AlSb (space group F-43m) by PBE0 => calculated band gap 2.41 eV; vs experiment: band gap = 1.6 eV (sphalerite, 298 K)
K$_2$Ca$_2$BiAs (space group P4mm, no. 99), under biaxial strain of +1.5% in the (001) plane by LDA => calculated band gap 0.89 eV
Na$_2$ZnSiS$_2$Se$_2$ (space group Fmm2, no. 42), under biaxial strain of +1.2% in the (010) plane by SCAN+rVV10 => volume 24.1 Å³ per atom
AlB$_3$As$_4$ (space group R3m, no. 160) by r2SCAN => volume 15.8 Å³ per atom
RbK3Zn2As2H2 (space group Pm), -3.6% uniaxial strain along [001] by r2SCAN => lowest optical phonon at the zone centre (negative if imaginary) 49.39 cm⁻¹, mean electronic relative permittivity 5.231, long-wavelength refractive index (mean over directions) 2.287
LiReCl$_6$ (space group C2/m, no. 12) by rVV10 => lowest optical phonon at the zone centre (negative if imaginary) 65.24 cm⁻¹
BaFeO$_3$ (space group Pm$\bar{3}$m, no. 221), under biaxial strain of -0.75% in the (001) plane by PET-OMat-S (machine-learned potential) => volume 12.9 Å³ per atom; vs experiment: unstrained BaFeO3 (R3m): volume = 13.08 Å³/atom (293 K, diffraction)
CdHg$_5$S$_2$Se$_4$ (space group P1, no. 1), under biaxial strain of +0.5% in the (001) plane by CAM-B3LYP => calculated smallest direct gap 2.460 eV
Ga$_3$Al$_5$As$_4$P$_4$ (space group R3m, no. 160) by PBEsol => lowest optical phonon at the zone centre (negative if imaginary) 35.92 cm⁻¹
La$_2$NiIr (space group Cm, no. 8) by mBEEF => density of states within about 0.4 eV of the Fermi level 1.020 states/eV per atom
MgGa2S3Te (space group P1) by r2SCAN => highest zone-centre vibration of the computed cell 352.7 cm⁻¹
Ba$_2$Au$_4$ZnGaIn$_2$ (space group C222, no. 21), (001) plane strained biaxially by +2%, remaining dimensions unchanged by r2SCAN+SOC => calculated band gap 0.00 eV
BaZrPt (space group P4/nmm, no. 129) by r2SCAN => phonon-limited resistivity at 300 K 40.4 μΩ cm
Si$_3$SnO$_6$ (space group R$\bar{3}$m, no. 166) by PBEsol => density 4.325 g/cm³, mean distance to the nearest neighbour 1.864 Å, lattice constant a 5.214 Å, lattice constant c 14.63 Å, mean distance from the Si site to its 6 nearest neighbours 2.137 Å
Hf$_2$ZrInC (space group P4/mmm, no. 123) by r2SCAN => resistivity times mean free path, ρλ (along c) 16.45 10⁻¹⁶ Ω m²
Al4NP3 (space group Amm2), on the lattice of Ga4NP3 by HSE12 => calculated smallest direct gap 0.741 eV